## hexagonal SbNbAs2F2 (P-6m2)
r2SCAN+rVV10 results
DOS within ~0.2 eV of E<sub>F</sub>: 0.262 states/eV per atom

## Cu2TlInSe4 (I-4), +1.2% uniaxial strain along [001]
DFT-PBE results
average Poisson strain: -0.468 %

## molybdomenite (PbSeO<sub>3</sub>), uniaxial [100] strain of +1%, laterally clamped
PBE0@PBE results
computed minimum direct energy gap: 4.690 eV
lab value: unstrained PbSeO3 (P21/m): band gap 3.17 eV

## GaS, sheet
PBE+D3(BJ) results
remark: without LO-TO splitting
highest-frequency Γ mode without LO–TO splitting: 367 cm^-1

## CuAgAl<sub>2</sub>Se<sub>4</sub> (I-4), (001) plane strained biaxially by +1%
DFT-PBEsol results
lattice parameter a: 5.779 Å
cell parameter along the c axis: 10.96 Å
ρ<sub>calc</sub>: 4.913 g/cm3
average nearest-neighbor distance ⟨d<sub>NN</sub>⟩: 2.435 Å
minimum first-shell coordination distance d<sub>min</sub> of Cu: 2.424 Å
maximum first-shell Cu–neighbour separation r<sub>max</sub>: 2.424 Å

## TiPBr, sheet, uniaxial strain of -1.5% in the sheet plane, transverse to the shortest primitive vector
DFT-PBEsol results
E<sub>vac</sub> − E<sub>F</sub>: 5.46 eV

## Li<sub>3</sub>PbGaTe<sub>4</sub> (P-43m)
DFT-PBEsol results
mean atomic volume: 30.5 A^3/atom

## FePSe3 (R-3)
rev-vdW-DF2 results
remark: doubtful: it relaxed to a cell whose proportions differ from the given one's by over 8%
mean atomic volume: 19.4 A^3/atom
lab value: FePSe3 (R3): volume 22.43 Å³/atom (diffraction)

## hexagonal WSi2 (P6222)
SevenNet-0 (machine-learned potential) results
C44: 45.38 GPa
ν<sub>H</sub>: 0.411
longitudinal sound speed in the polycrystalline material: 5.292 km/s
transverse elastic wave velocity in the polycrystal: 2.059 km/s
θ<sub>D</sub> from the mean sound velocity: 290.7 K
lab value: WSi2 (I4/mmm): Poisson's ratio 0.15 (single crystal, ultrasonic pulse echo at room temperature), Debye temperature 715 K

## HfZrTi4N6 (C2), +1.12% shear strain between [001] and [010]
DFT-PBEsol results
DOS within ~0.4 eV of E<sub>F</sub>: 0.407 states/eV per atom
strain energy: 0.663 meV atom⁻¹
shear stress σ<sub>s</sub>: 1.950 GPa

## AlN (Fm-3m)
DFT-PBE results
ν<sub>H</sub>: 0.155
longitudinal sound speed in the polycrystalline material: 11.63 km/s
transverse elastic wave velocity in the polycrystal: 7.430 km/s
θ<sub>D</sub> from the mean sound velocity: 1191 K
lab value: AlN (P63mc): Poisson's ratio 0.24 (ceramic, substrate material), longitudinal speed of sound 10.4 km/s, transverse speed of sound 6.27 km/s (typical polycrystalline ceramic, density 3.23 g/cm3); AlN (hexagonal, P63mc): Debye temperature 903 K (from elastic constants, from single-crystal elastic constants)

## SiGeO4 (P21/c), +1.5% biaxial strain in the (001) plane
rigid-ion Morse (force field) results
strain energy: 5.358 meV atom⁻¹
average in-plane normal stress (+ tensile, − compressive): 6.161 GPa

## ordered GaP<sub>0.5</sub>As<sub>0.5</sub> (Cm)
DFT-PBE results
ρ<sub>calc</sub>: 4.583 g/cm3
average nearest-neighbor distance ⟨d<sub>NN</sub>⟩: 2.411 Å
lattice parameter a: 13.18 Å
b: 3.977 Å
cell parameter along the c axis: 6.888 Å
cell angle beta (conventional cell): 100.0 deg

## HfNF (F-43m)
PBE+U results
remark: doubtful
hole conductivity effective mass (directional harmonic mean): 1.305 m_e

## ZrVSe<sub>4</sub> (Pc), -3.6% (001) biaxial strain, out-of-plane dimension fixed
DFT (LDA) results
DOS within ~0.4 eV of E<sub>F</sub>: 0.402 states/eV per atom
spin polarization near E<sub>F</sub>: 62.06 %
largest local spin magnetic moment μ<sub>spin</sub>: 1.402 Bohr magnetons

## RuCo2Si6 (Immm), at 5 GPa
DFT-PBEsol results
lattice parameter a: 3.746 Å
b: 5.558 Å
cell parameter along the c axis: 11.17 Å
ρ<sub>calc</sub>: 5.534 g/cm3
average nearest-neighbor distance ⟨d<sub>NN</sub>⟩: 2.301 Å
minimum first-shell coordination distance d<sub>min</sub> of Ru: 2.408 Å